Pb4SSe3 [P4/mmm] was studied in DFT-r2SCAN, where its elastic constant C33 equals 126.7 GPa, its elastic constant C44 equals 18.56 GPa, its Poisson's ratio from the Hill-averaged bulk and shear moduli equals 0.262, its polycrystalline P-wave velocity equals 3.428 km/s, its polycrystalline transverse sound velocity equals 1.947 km/s and its elastic Debye temperature θ_D equals 210.3 K.
orthorhombic titanium diselenide [Pbcn, orthorhombic] (-0.8% (001) biaxial strain) was studied in DFT-PBEsol, where its total energy per atom referenced to zero strain equals 1.105 meV/atom and its half-trace of the in-plane stress tensor (compression negative) equals -1.072 GPa.
Within DFT-PBEsol, rhombohedral nickel carbodiimide [R-3m, rhombohedral] (-4.5% biaxial strain in (0001), no Poisson relaxation) (remark: doubtful: two programs disagree under PBEsol) is found to have a largest on-site spin moment of 0.974 Bohr magnetons, a total energy per atom referenced to zero strain of 31.77 meV/atom and a half-trace of the in-plane stress tensor (compression negative) of -13.02 GPa.
Within DFT-PBEsol, rhombohedral EuOH [R-3m, rhombohedral] is found to have a largest on-site spin moment of 6.087 Bohr magnetons.
Within DFT (LDA), trigonal HfTi4S4Se6 [P3m1, trigonal] (-2.4% [1-100] uniaxial strain) is found to have an average DOS within approximately ±0.4 eV of the Fermi level of 0.360 states/eV per atom.
trigonal SnGe7C4 [P3m1, trigonal] (+1% [11-20] uniaxial strain) was studied in LAK, where its average DOS within approximately ±0.4 eV of the Fermi level equals 0.126 states/eV per atom.
Within DFT-r2SCAN, trigonal Ga3BP3Sb [P3m1, trigonal] is found to have a cell volume per atom of 19.9 Å³ per atom.
rhombohedral silver gold selenide (Ag3AuSe2) [R32, rhombohedral] was studied in DFT-PBEsol, where its calculated E_g (direct) equals 1.228 eV. As measured, Ag3AuSe2 (I4132) has a band gap of 0.9 eV (powder, diffuse reflectance).